{"compound": "NaVS2", "space_group": "C2/m", "system": "+1.5% biaxial strain in the (001) plane", "method": "GGA-PBE", "net magnetic moment [μB/atom]": 0.00}
{"compound": "cubic perovskite SrCoO3", "system": "-1% isotropic strain within the (111) plane", "method": "GGA-PBEsol", "net magnetic moment [μB/atom]": 0.49, "observed": "unstrained SrCoO3 (cubic perovskite, Pm-3m): saturation moment per atom = 0.5 μB"}
{"compound": "GdNi2Ge2", "space_group": "I4/mmm", "method": "GGA-PBE", "net magnetic moment [μB/atom]": 1.44}
{"compound": "Na2Mn2PAs", "space_group": "P4mm", "system": "AFM stacking of FM (001) layers", "method": "AM05", "net magnetic moment [μB/atom]": 0.00}
{"compound": "Sc2IrCoO6", "space_group": "P4mm", "method": "LDA", "net magnetic moment [μB/atom]": 0.03}
{"compound": "Cs4MnAs2Cl12", "space_group": "R-3m", "system": "+1.5% uniaxial deformation along [1-100]", "method": "GGA-PBE", "net magnetic moment [μB/atom]": 0.26}
{"compound": "WReSSe3", "space_group": "P3m1", "method": "PBE+D3(BJ)", "net magnetic moment [μB/atom]": 0.08}
{"compound": "HfCoNiSi2", "space_group": "I-4m2", "system": "+3.6% biaxial strain in the (110) plane, other dimensions held", "method": "GGA-PBEsol", "net magnetic moment [μB/atom]": 0.13}